Q: What does SevenNet-l3i5 (machine-learned potential) give for a (100)-oriented SrAuZnSi2 surface in I-4m2 (4.3 Å film)?
A: The surface energy σ is 0.6 J/m^2.

Task: estimate the HSE06 result for Ga7P6As in R3.
Answer: calculated largest eigenvalue gap in the neighborhood of the Fermi level 2.264 eV and calculated energy gap between occupied and unoccupied states 2.264 eV

Q: What does r2SCANh give for a neutral H vacancy in CsNa2H2F in Immm (30-atom cell)?
A: The calculated largest eigenvalue gap in the neighborhood of the Fermi level is 2.138 eV, the calculated energy gap between occupied and unoccupied states is 1.274 eV, the net spin magnetization integrated over the cell is 1 μB and the highest spin magnetic moment among all atomic sites is 0.018 μB.

Task: estimate the r2SCAN result for PoO2 in Fm-3m.
Answer: a 5.453 Å
Measurements on it find a = 5.687 Å (diffraction).

Q: What does r2SCAN give for an In-for-Hg substitution in HgMgSeTe in R3m (1 in 7)?
A: The a is 4.516 Å, the c is 21.53 Å, the average distance from the dopant site to its 4 nearest neighbors is 2.696 Å and the relative change in mean atomic volume is 1.097 %.

Q: What does PBEsol give for a neutral Si vacancy (site 6 of 10) in Sn3GeSi10 in Cm (42-atom cell, from the pure elements)?
A: The formation enthalpy is 1.8 eV.

Q: What does r2SCAN give for a Ca-for-Ta substitution (site 1 of 2) in TaIr in Pmma (1 in 12)?
A: The a is 13.82 Å, the length of lattice vector b is 2.892 Å, the c is 4.836 Å, the average distance from the dopant site to its 12 nearest neighbors is 2.880 Å and the relative change in mean atomic volume is 1.557 %.

Q: What does HSE06 give for KGeTe3 in P-1?
A: The calculated VBM–CBM gap is 1.4 eV.

Task: estimate the HISS result for a (010) film of BaSr2Ga2Si2 (about 12 Å thick (on the ordered crystal's own axes), with La for the outermost Ba).
Answer: calculated VBM–CBM gap 0.0 eV

Q: What does TASK give for a (0001)-oriented Pt3Sn surface in P6_3/mmc (9.2 Å film)?
A: The density of electronic states g(E) within roughly 0.2 eV on either side of the Fermi level is 0.596 states/eV per atom.

Task: estimate the r2SCAN result for a Se-for-Ta substitution in baddeleyite-type TaNO (1 in 8).
Answer: net spin magnetization integrated over the cell 1 μB and highest spin magnetic moment among all atomic sites 0.484 μB

Q: What does PBEsol give for neutral H at an interstitial site in Y2Rh5P2 in P4/mmm (36-atom cell)?
A: The density of electronic states g(E) within roughly 0.4 eV on either side of the Fermi level is 0.443 states/eV per atom.

Q: What does HSE06 give for a (010)-oriented TiRu6Al5 surface in Cmmm (19.0 Å film)?
A: The density of electronic states g(E) within roughly 0.2 eV on either side of the Fermi level is 0.534 states/eV per atom.

Task: estimate the rVV10 result for PtNiCu2 in P4mm (remark: doubtful).
Answer: spin polarisation in the vicinity of the Fermi level -14.88 % and highest spin magnetic moment among all atomic sites 0.251 μB

Q: What does r2SCAN give for In substituting for W in a sheet of WMoSSe3 (1 in 6) (remark: doubtful)?
A: The net spin magnetization integrated over the cell is 3 μB.

Q: What does PET-OMat-S (machine-learned potential) give for Li8Te3S in Pm-3m?
A: The G_Hill is 18.80 GPa, the Young's modulus (Voigt–Reuss–Hill average) is 46.64 GPa, the frequency of the highest optical mode at Γ in the computed cell is 411.1 cm⁻¹, the ΔE_mix vs. Fm-3m Li2S and Fm-3m Li2Te is 27.18 meV per atom, the polycrystalline Poisson's ratio ν (Hill average) is 0.241 and the polycrystalline longitudinal elastic wave velocity vl is 4.213 km/s.

Q: What does HSE06 give for a (010)-oriented Y3RhPd2InSn2 surface in Amm2 (6.6 Å film) (remark: doubtful)?
A: The vacuum work function is 3.4 eV.

Task: estimate the PBEsol result for Al3GaP2As2 in I4/mmm.
Answer: density of electronic states g(E) within roughly 0.4 eV on either side of the Fermi level 0.404 states/eV per atom and ΔE_mix vs. P4/mmm Al2PAs and P4/mmm Ga2PAs 10.98 meV per atom

Task: estimate the r2SCAN result for Pb6Sn2Se7Te in Pm.
Answer: a 10.72 Å, length of lattice vector b 4.375 Å and c 10.77 Å

Task: estimate the PBEsol result for Zn substituting for In (next to 2 In and 10 Sr) in Sr7In3O2 in P2/m (1 in 6).
Answer: density of electronic states g(E) within roughly 0.4 eV on either side of the Fermi level 0.503 states/eV per atom

Task: estimate the LDA result for a Sb-for-Sn substitution in ZrSnS2Se2 in Cc (1 in 4) (remark: doubtful: it includes the strain energy of another functional's geometry).
Answer: substitution energy E_sub 0.5 eV

Q: What does HSE06 give for MgB7 in Imma?
A: The calculated largest eigenvalue gap in the neighborhood of the Fermi level is 2.156 eV and the calculated energy gap between occupied and unoccupied states is 2.156 eV.
In experiments on MgB7 (Imma), the band gap is 1.9 eV (single crystal, UV-vis spectroscopy).

Q: What does r2SCAN give for HfN in P6_3/mmc?
A: The V/N is 12 A^3/atom.
In experiments on HfN (Fm-3m), the volume is 11.53 Å³/atom (diffraction).

Q: What does LDA give for the (100) surface of K2CdSiTe4 in I-42m (8.5 Å film)?
A: The EA is 3.9 eV.

Task: estimate the r2SCAN+SOC result for a La-for-U substitution in UB2 in P6/mmm (1 in 12).
Answer: substitution energy E_sub 2.0 eV

Task: estimate the PBEsol result for Fe12Al3Ga in Imm2.
Answer: total magnetic moment per atom 1.6 μB/atom

Q: What does r2SCAN give for a neutral K vacancy in K2RuF6 in P-3m1 (27-atom cell)?
A: The average outward breathing displacement of the defect's nearest neighbours is 0.054 Å and the maximum atomic displacement in the host lattice is 0.115 Å.

Q: What does r2SCAN+rVV10 give for a neutral S vacancy (site 1 of 7) in TaMo3S7Te in P3m1 (36-atom cell)?
A: The density of electronic states g(E) within roughly 0.4 eV on either side of the Fermi level is 0.125 states/eV per atom.

Task: estimate the HSE06 result for Pd substituting for Pt (site 4 of 4) in Pt9CuSn2 in P4/mmm (1 in 18).
Answer: density of electronic states g(E) within roughly 0.4 eV on either side of the Fermi level 0.548 states/eV per atom

Q: What does r2SCAN give for HgPH3 in P2_1/m?
A: The strong-absorption onset (α = 10 μm⁻¹) is 2.674 eV, the power reflection coefficient at 589 nm is 18.95 %, the refractive index at 589 nm is 2.542, the extinction coefficient κ (λ = 589 nm) is 0.000, the refractive index at 193 nm is 1.333 and the extinction coefficient κ (λ = 193 nm) is 0.923.

Task: estimate the PBEsol result for a Mo-for-Mn substitution (site 1 of 2) in MgMn5O8 in I-4m2 (1 in 10) (remark: not the ground state; doubtful: the moment doesn't fit the electron count, so bands are partly filled on this k-mesh).
Answer: net spin magnetization integrated over the cell 36.88 μB and highest spin magnetic moment among all atomic sites 4.320 μB

Task: estimate the LDA+U result for neutral Fe on the S site in RbFeS2O8 in P-3 (36-atom cell) (remark: not the ground state).
Answer: net spin magnetization integrated over the cell 17 μB and highest spin magnetic moment among all atomic sites 4.175 μB